First-principles data

compound  space group  case  functional  remark  result  measured
NiSnB₂O₆  R3̄  temperature: 300  r2SCAN+U  without scattering by spins  maximum directional κL at 300 K from the r2SCAN+U phonon Boltzmann transport equation 18.27 W m-1 K-1; average lattice thermal conductivity of the isotopically pure crystal at 300 K (BTE, r2SCAN+U) 17.78 W m-1 K-1; r2SCAN+U phonon thermal conductivity in the a direction at 300 K from Boltzmann transport theory 18.27 W m-1 K-1; b-axis lattice thermal conductivity κl at T = 300 K from Boltzmann transport theory at the r²SCAN+U level 18.27 W m-1 K-1; κph ∥ c (300 K, BTE, r2SCAN with Hubbard U) 14.62 W m-1 K-1  -
2H-YCuO2  P63/mmc  temperature: 300  r2SCAN+U  -  maximum directional κL at 300 K from the r2SCAN+U phonon Boltzmann transport equation 28.18 W m-1 K-1; average lattice thermal conductivity of the isotopically pure crystal at 300 K (BTE, r2SCAN+U) 22.88 W m-1 K-1; four-phonon contribution to the total scattering rate of heat-carrying phonons at 300 K (BTE, r2SCAN+U) 12.3 %; Λ50 (r2SCAN+U phonon BTE, 300 K) 156.2 nm; r2SCAN+U phonon thermal conductivity in the a direction at 300 K from Boltzmann transport theory 19.61 W m-1 K-1; b-axis lattice thermal conductivity κl at T = 300 K from Boltzmann transport theory at the r²SCAN+U level 19.61 W m-1 K-1  -
Cr₄CoBeO₈  F4̄3m  temperature: 300  r2SCAN+U  without scattering by spins  maximum directional κL at 300 K from the r2SCAN+U phonon Boltzmann transport equation 21.21 W m-1 K-1; average lattice thermal conductivity of the isotopically pure crystal at 300 K (BTE, r2SCAN+U) 21.45 W m-1 K-1; r2SCAN+U phonon thermal conductivity in the a direction at 300 K from Boltzmann transport theory 21.21 W m-1 K-1; b-axis lattice thermal conductivity κl at T = 300 K from Boltzmann transport theory at the r²SCAN+U level 21.21 W m-1 K-1; κph ∥ c (300 K, BTE, r2SCAN with Hubbard U) 21.21 W m-1 K-1  -
beta-NiB₄O₇  -  temperature: 300  r2SCAN+U  without scattering by spins  maximum directional κL at 300 K from the r2SCAN+U phonon Boltzmann transport equation 38.91 W m-1 K-1; average lattice thermal conductivity of the isotopically pure crystal at 300 K (BTE, r2SCAN+U) 37.96 W m-1 K-1; r2SCAN+U phonon thermal conductivity in the a direction at 300 K from Boltzmann transport theory 33.39 W m-1 K-1; b-axis lattice thermal conductivity κl at T = 300 K from Boltzmann transport theory at the r²SCAN+U level 37.85 W m-1 K-1; κph ∥ c (300 K, BTE, r2SCAN with Hubbard U) 38.91 W m-1 K-1  -
NiMgO₂  R3̄m  temperature: 300  r2SCAN+U  without scattering by spins  maximum directional κL at 300 K from the r2SCAN+U phonon Boltzmann transport equation 22.96 W m-1 K-1; average lattice thermal conductivity of the isotopically pure crystal at 300 K (BTE, r2SCAN+U) 21.48 W m-1 K-1; r2SCAN+U phonon thermal conductivity in the a direction at 300 K from Boltzmann transport theory 22.96 W m-1 K-1; b-axis lattice thermal conductivity κl at T = 300 K from Boltzmann transport theory at the r²SCAN+U level 22.96 W m-1 K-1; κph ∥ c (300 K, BTE, r2SCAN with Hubbard U) 15.22 W m-1 K-1  -
TiPtO₄  Cmmm  temperature: 300  r2SCAN+U  -  maximum directional κL at 300 K from the r2SCAN+U phonon Boltzmann transport equation 48.49 W m-1 K-1; average lattice thermal conductivity of the isotopically pure crystal at 300 K (BTE, r2SCAN+U) 28.91 W m-1 K-1; four-phonon contribution to the total scattering rate of heat-carrying phonons at 300 K (BTE, r2SCAN+U) 6.3 %; Λ50 (r2SCAN+U phonon BTE, 300 K) 55.2 nm; r2SCAN+U phonon thermal conductivity in the a direction at 300 K from Boltzmann transport theory 18.44 W m-1 K-1; b-axis lattice thermal conductivity κl at T = 300 K from Boltzmann transport theory at the r²SCAN+U level 19.12 W m-1 K-1  -
Mn2TiO6  P-31m  temperature: 300  r2SCAN+U  without scattering by spins  maximum directional κL at 300 K from the r2SCAN+U phonon Boltzmann transport equation 16.91 W m-1 K-1; average lattice thermal conductivity of the isotopically pure crystal at 300 K (BTE, r2SCAN+U) 16.18 W m-1 K-1; r2SCAN+U phonon thermal conductivity in the a direction at 300 K from Boltzmann transport theory 16.91 W m-1 K-1; b-axis lattice thermal conductivity κl at T = 300 K from Boltzmann transport theory at the r²SCAN+U level 16.91 W m-1 K-1; κph ∥ c (300 K, BTE, r2SCAN with Hubbard U) 14.44 W m-1 K-1  -
InMnRb₆O₆  P2₁  temperature: 300  r2SCAN+U  without scattering by spins  maximum directional κL at 300 K from the r2SCAN+U phonon Boltzmann transport equation 0.84 W m-1 K-1; average lattice thermal conductivity of the isotopically pure crystal at 300 K (BTE, r2SCAN+U) 0.66 W m-1 K-1; r2SCAN+U phonon thermal conductivity in the a direction at 300 K from Boltzmann transport theory 0.77 W m-1 K-1; b-axis lattice thermal conductivity κl at T = 300 K from Boltzmann transport theory at the r²SCAN+U level 0.55 W m-1 K-1; κph ∥ c (300 K, BTE, r2SCAN with Hubbard U) 0.63 W m-1 K-1  -
potassium tetratitanate  C2/c  temperature: 300  r2SCAN+U  -  maximum directional κL at 300 K from the r2SCAN+U phonon Boltzmann transport equation 2.16 W m-1 K-1; average lattice thermal conductivity of the isotopically pure crystal at 300 K (BTE, r2SCAN+U) 1.43 W m-1 K-1; four-phonon contribution to the total scattering rate of heat-carrying phonons at 300 K (BTE, r2SCAN+U) 14.0 %; Λ50 (r2SCAN+U phonon BTE, 300 K) 2.6 nm; r2SCAN+U phonon thermal conductivity in the a direction at 300 K from Boltzmann transport theory 1.97 W m-1 K-1; b-axis lattice thermal conductivity κl at T = 300 K from Boltzmann transport theory at the r²SCAN+U level 0.55 W m-1 K-1  -
O3-sodium cobalt oxide  -  temperature: 300  r2SCAN+U  -  maximum directional κL at 300 K from the r2SCAN+U phonon Boltzmann transport equation 53.01 W m-1 K-1; average lattice thermal conductivity of the isotopically pure crystal at 300 K (BTE, r2SCAN+U) 40.74 W m-1 K-1; four-phonon contribution to the total scattering rate of heat-carrying phonons at 300 K (BTE, r2SCAN+U) 9.4 %; Λ50 (r2SCAN+U phonon BTE, 300 K) 50.8 nm; r2SCAN+U phonon thermal conductivity in the a direction at 300 K from Boltzmann transport theory 53.01 W m-1 K-1; b-axis lattice thermal conductivity κl at T = 300 K from Boltzmann transport theory at the r²SCAN+U level 53.01 W m-1 K-1  thermal conductivity = 37 W/(m K) (in the basal plane, 300 K)
TiPt₂O₆  P4₂/mnm  temperature: 300  r2SCAN+U  -  maximum directional κL at 300 K from the r2SCAN+U phonon Boltzmann transport equation 36.61 W m-1 K-1; average lattice thermal conductivity of the isotopically pure crystal at 300 K (BTE, r2SCAN+U) 30.33 W m-1 K-1; four-phonon contribution to the total scattering rate of heat-carrying phonons at 300 K (BTE, r2SCAN+U) 3.8 %; Λ50 (r2SCAN+U phonon BTE, 300 K) 86.6 nm; r2SCAN+U phonon thermal conductivity in the a direction at 300 K from Boltzmann transport theory 26.70 W m-1 K-1; b-axis lattice thermal conductivity κl at T = 300 K from Boltzmann transport theory at the r²SCAN+U level 26.70 W m-1 K-1  -
Rh₃Pt₃Co₄Mg₃Cu₁₃O₂₆  R3  temperature: 300, grain: 50  r2SCAN+U  -  maximum directional κL at 300 K from the r2SCAN+U phonon Boltzmann transport equation 28.68 W m-1 K-1; average lattice thermal conductivity of the isotopically pure crystal at 300 K (BTE, r2SCAN+U) 24.95 W m-1 K-1; four-phonon contribution to the total scattering rate of heat-carrying phonons at 300 K (BTE, r2SCAN+U) 12.0 %; Λ50 (r2SCAN+U phonon BTE, 300 K) 333.2 nm; r2SCAN+U phonon thermal conductivity in the a direction at 300 K from Boltzmann transport theory 22.62 W m-1 K-1; b-axis lattice thermal conductivity κl at T = 300 K from Boltzmann transport theory at the r²SCAN+U level 22.62 W m-1 K-1  -
V₃MnCl₈  P3̄m1  temperature: 300  r2SCAN+U+rVV10  without scattering by spins  maximum directional κL at 300 K from the r2SCAN+U phonon Boltzmann transport equation 14.26 W m-1 K-1; average lattice thermal conductivity of the isotopically pure crystal at 300 K (BTE, r2SCAN+U) 9.91 W m-1 K-1; r2SCAN+U phonon thermal conductivity in the a direction at 300 K from Boltzmann transport theory 14.26 W m-1 K-1; b-axis lattice thermal conductivity κl at T = 300 K from Boltzmann transport theory at the r²SCAN+U level 14.26 W m-1 K-1; κph ∥ c (300 K, BTE, r2SCAN with Hubbard U) 0.69 W m-1 K-1  -
Ni₃Mg₂O₈  C2/m  temperature: 300  r2SCAN+U  -  maximum directional κL at 300 K from the r2SCAN+U phonon Boltzmann transport equation 31.27 W m-1 K-1; average lattice thermal conductivity of the isotopically pure crystal at 300 K (BTE, r2SCAN+U) 26.30 W m-1 K-1; four-phonon contribution to the total scattering rate of heat-carrying phonons at 300 K (BTE, r2SCAN+U) 4.2 %; Λ50 (r2SCAN+U phonon BTE, 300 K) 71.3 nm; r2SCAN+U phonon thermal conductivity in the a direction at 300 K from Boltzmann transport theory 18.27 W m-1 K-1; b-axis lattice thermal conductivity κl at T = 300 K from Boltzmann transport theory at the r²SCAN+U level 29.65 W m-1 K-1  -
vanadium monoxide  Pmmn  temperature: 300  r2SCAN+U  without scattering by spins  maximum directional κL at 300 K from the r2SCAN+U phonon Boltzmann transport equation 70.05 W m-1 K-1; average lattice thermal conductivity of the isotopically pure crystal at 300 K (BTE, r2SCAN+U) 59.83 W m-1 K-1; r2SCAN+U phonon thermal conductivity in the a direction at 300 K from Boltzmann transport theory 70.05 W m-1 K-1; b-axis lattice thermal conductivity κl at T = 300 K from Boltzmann transport theory at the r²SCAN+U level 57.48 W m-1 K-1; κph ∥ c (300 K, BTE, r2SCAN with Hubbard U) 51.84 W m-1 K-1  -
V2O5  C2/m  temperature: 300  r2SCAN+U+rVV10  -  maximum directional κL at 300 K from the r2SCAN+U phonon Boltzmann transport equation 11.35 W m-1 K-1; average lattice thermal conductivity of the isotopically pure crystal at 300 K (BTE, r2SCAN+U) 7.31 W m-1 K-1; four-phonon contribution to the total scattering rate of heat-carrying phonons at 300 K (BTE, r2SCAN+U) 10.5 %; Λ50 (r2SCAN+U phonon BTE, 300 K) 22.1 nm; r2SCAN+U phonon thermal conductivity in the a direction at 300 K from Boltzmann transport theory 6.59 W m-1 K-1; b-axis lattice thermal conductivity κl at T = 300 K from Boltzmann transport theory at the r²SCAN+U level 11.35 W m-1 K-1  V2O5 (Pmmn): thermal conductivity = 4.4 W/(m K) (298 K)